Simulation summary

lanthanum nickel boride (LaNi12B6) (Cmc21) was studied in AM05, where its spin moment of Ni equals 0.00 μB.
Within HSEsol, LiNiPO4 (Pnma) is found to have a spin moment of Ni of 1.72 μB. When it is measured, the ordered moment is 2.2 μB (olivine, for Ni).
Within r2SCAN with its own U and V, NiPS3 (C2/m) (structure relaxed with r2SCAN+rVV10) is found to have a spin moment of Ni of 1.64 μB. In experiments on it, the ordered moment is 1.05 μB (monoclinic layered honeycomb, for Ni, quoted from earlier experiment).
columbite-type NiNb2O6 was studied in rVV10, where its spin moment of Ni equals 1.54 μB.
Ni2ZrAl (Fm-3m) was studied in r2SCAN0, where its spin moment of Ni equals 0.64 μB.
Ni2TiAl (Fm-3m) was studied in B3LYP, where its spin moment of Ni equals 0.18 μB.